crystal  symmetry  system  functional  remark  result  lab value
Ti2VCN2  #156  -  PET-OMat-S (machine-learned potential)  -  GH 156.1 GPa; modulus of elasticity (Hill average) 391.6 GPa; c11 473.8 GPa; c12 157.7 GPa; c13 172.3 GPa; c33 440.0 GPa  -
TiCuAl2  #123  -  DFT (PBEsol)  -  c13 101.1 GPa; c33 173.1 GPa; c44 112.2 GPa; direction-averaged ωp 4.686 eV; ab-plane unscreened plasma frequency 4.990 eV; c-axis unscreened plasma energy 4.011 eV  -
B2 ZrRu  #221  biaxially strained by +1.5% in the (001) plane  DFT (PBEsol)  doubtful  average Fermi velocity 5.987 10⁵ m/s  -
naquite (iron monosilicide)  -  -  DFT (PBEsol)  doubtful: the gap is so narrow that the bands may be crossed or inverted  computed E_gap 0.13 eV  band gap 0.05 eV (B20 (ε))
GaAl2P2Sb  #119  fixed GaAl2P2As cell  WC  doubtful  hole effective mass mh* harmonically averaged over directions 0.247 m_0  -
L12 YPt3  Pm-3m  -  DFT (PBEsol)  -  bulk modulus K 196 GPa  -
wurtzite boron nitride  -  under +1.5% shear between [11-20] and [0001]  DFT (PBEsol)  -  hole effective mass mh* harmonically averaged over directions 0.689 m_0; total energy per atom referenced to zero strain 1.380 meV per atom; shearing stress 4.994 GPa  -
SrGaSiH  #156  +2% (0001) biaxial strain, out-of-plane dimension fixed  PBE0@PBE  -  computed E_gap 1.33 eV  -
TaNbN  P3m1  -  r2SCAN meta-GGA  -  ΔHf -0.92 eV per atom  -
Cs2PdC2  #164  -  PET-OMat-S (machine-learned potential)  -  V/N 30.4 Å³/atom  volume 29.02 Å³/atom (diffraction)
half-Heusler ScPtSb  F-43m  -  r²SCAN0  -  computed minimum direct band gap 2.269 eV  -
1T-tin disulfide  -  biaxially strained by +1.5% in the (0001) plane  PBE+D3(BJ)  doubtful: the cell may not be fully relaxed  computed E_gap 1.05 eV  unstrained SnS2 (hexagonal, P-3m1): band gap 2.3 eV